Simulation summary

Task: estimate the OFR2 result for Rb2SrCd2O4 (C2/m).
Answer: volume 19.6 Å³/atom

Task: estimate the PBEsol result for tetragonal RuRh₃Ga₄ (No. 123).
Answer: volume 13.4 Å³/atom

Task: estimate the r²SCAN+SOC result for TiAl3-type Pd₃In (No. 139).
Answer: volume 16.0 Å³/atom

Q: What does HSE06 give for tetragonal Pb₅GeSn₄ (No. 119) (at 4 GPa)?
A: The volume is 33.9 Å³/atom.

Q: What does optPBE-vdW give for orthorhombic MgHg₃STe₃ (No. 38)?
A: The volume is 34.1 Å³/atom.

Q: What does Tersoff (force field) give for monoclinic SiGe (No. 4) ([100] axis strained uniaxially by -2%)?
A: The volume is 19.7 Å³/atom.

Task: estimate the vdW-DF3-opt1 result for tetragonal Zr₄SeS₃ (No. 107).
Answer: volume 18.2 Å³/atom

Task: estimate the PET-OMAD-S (machine-learned potential) result for YO2 (C2/m).
Answer: volume 12.6 Å³/atom
In the lab, YO2 (P21/c) shows a volume of 17.16 Å³/atom (diffraction).

Q: What does PBEsol give for rhombohedral In₃Ga₂As₂Sb₃ (No. 160)?
A: The volume is 29.6 Å³/atom.

Q: What does Stillinger-Weber (force field) give for Zn2SSe (P-4m2) (+0.8% biaxial strain in the (001) plane)?
A: The volume is 21.5 Å³/atom.

Q: What does BEEF-vdW give for ZnPt5 (C2/m)?
A: The volume is 15.7 Å³/atom.

Q: What does r2SCAN give for Pt2B (P63/mmc) (+0.75% biaxial strain in the (0001) plane)?
A: The volume is 12.9 Å³/atom.

Q: What does SCAN+rVV10 give for orthorhombic MgHgSe₂ (No. 31)?
A: The volume is 25.3 Å³/atom.

Q: What does r2SCAN give for tetragonal RbHI₂ (No. 140)?
A: The volume is 38.2 Å³/atom.

Q: What does PBEsol give for tetragonal Sc₃Pd₂Cu (No. 123)?
A: The volume is 17.1 Å³/atom.

Task: estimate the r2SCAN result for orthorhombic MgMoO₄ (No. 63).
Answer: volume 13.1 Å³/atom
Experiment gives MgMoO4 (C2/m) a volume of 13.23 Å³/atom (293 K, diffraction).

Task: estimate the r²SCAN+D3(BJ)+SOC result for orthorhombic WNb₂Mo₃ (No. 65).
Answer: volume 16.1 Å³/atom

Q: What does LDA give for AlB3As4 (R3m)?
A: The volume is 15.4 Å³/atom.

Q: What does r2SCAN give for orthorhombic LaYCo (No. 71) ([100] axis strained uniaxially by +1.6%)?
A: The volume is 26.3 Å³/atom.

Task: estimate the MACE-MPA-0 (machine-learned potential) result for trigonal CsGeSbBr₆ (No. 149).
Answer: volume 43.7 Å³/atom

Task: estimate the r2SCAN result for orthorhombic Mg₃ZnS₄ (No. 65).
Answer: volume 17.2 Å³/atom

Task: estimate the PET-MAD-S 1.6+D3(BJ) (machine-learned potential) result for trigonal Sn₃SeS₅ (No. 156) ((0001) in-plane biaxial strain of -0.75%).
Answer: volume 23.2 Å³/atom

Task: estimate the r²SCAN+D3(BJ) result for orthorhombic Rb₂MgI₃Cl (No. 71).
Answer: volume 37.9 Å³/atom

Q: What does rSCAN give for wurtzite GaP (P63mc)?
A: The volume is 20.5 Å³/atom.
Experimentally, GaP (F-43m) has a volume of 20.24 Å³/atom (diffraction).

Q: What does SCAN+rVV10 give for hexagonal YScO₃ (No. 194)?
A: The volume is 13.4 Å³/atom.

Task: estimate the MS2 result for hexagonal Nb₄N₂SnS (No. 187).
Answer: volume 14.7 Å³/atom

Task: estimate the PBEsol result for Y2ZrIr3 (P-3m1).
Answer: volume 18.8 Å³/atom

Q: What does r2SCAN give for triclinic ZnAlGaSe₃Te (No. 1)?
A: The volume is 25.9 Å³/atom.

Q: What does LDA give for monoclinic La₂AgAuO₆ (No. 6)?
A: The volume is 14.3 Å³/atom.

Task: estimate the MACE-MPA-0 (machine-learned potential) result for orthorhombic LuTaN₂O (No. 46) (remark: doubtful).
Answer: volume 12.4 Å³/atom

Task: estimate the PET-OMat-S (machine-learned potential) result for tetragonal Al₂BP₂As (No. 119).
Answer: volume 18.3 Å³/atom

Q: What does MACE-MPA-0 (machine-learned potential) give for rhombohedral HgZn₄SSe₄ (No. 160) ((101̄0) in-plane biaxial strain of -0.5%)?
A: The volume is 24.2 Å³/atom.